With PET-OMAD-S (machine-learned potential), we obtain for MgCdRh8Zn4Si2 [I4/mmm] (+4.5% shear strain between [001] and [100]) an E(ε) − E(0) of 8.842 meV/atom and a shear stress τ of 4.675 GPa.

With HSEsol, we obtain for AgAuNiSn [P3m1] a theoretical electronic band gap of 0.00 eV.

Calculations on Mn3Fe3Pt2Ni2 [P4mm] (at 3 GPa) with HSE06 yield a net magnetic moment μ of 2.28 μB/atom.

With MACE-MPA-0 (machine-learned potential), we obtain for Ti2SeS [P-3m1] a V/N of 16.0 Å^3/atom.

With PBEsol+DMFT, we obtain for C6Br4O6Ru2 [C2/m] a max. long-lived d moment (PM state) of 0.050 Bohr magnetons and a largest instantaneous d-shell magnetic moment of 1.402 Bohr magnetons.

With PET-OMat-S (machine-learned potential), we obtain for Sc5Pt4Si [P4/mmm] a ΔE_f of -1.07 eV/atom.

With r2SCAN, we obtain for lutetium orthoniobate (LuNbO4) [P2/c] a theoretical density of 7.766 g/cc, a mean nearest-neighbour (NN) spacing of 1.961 Å, a lattice constant a of 5.057 Å, a lattice parameter b of 5.362 Å, a length of lattice vector c of 5.257 Å and a β angle of the conventional unit cell of 95.28 degrees.

With SCAN+rVV10, we obtain for LaIn2 [P6/mmm] an average DOS within approximately ±0.2 eV of the Fermi level of 0.526 states/eV per atom and a Fermi velocity averaged over the Fermi surface of 5.659 10⁵ m/s.

Calculations on BaIn2B2O7 [Cmcm] with HSE06 yield a theoretical direct gap E_g,dir of 4.756 eV.

With PBEsol, we obtain for FeCoPtNi [P2/m] a ΔE_f of -0.06 eV/atom.

With rVV10, we obtain for C3H3N3S3 [P-1] (at 2 GPa) a V/N of 12.1 Å^3/atom. In the lab, C3H3N3S3 (P-1) at ambient pressure shows a volume of 13.54 Å³/atom (173 K, diffraction).

With SevenNet-l3i5 (machine-learned potential), we obtain for IrGe [C2/m] a lowest zone-centre optic mode frequency (negative when imaginary) of 55.50 cm⁻¹.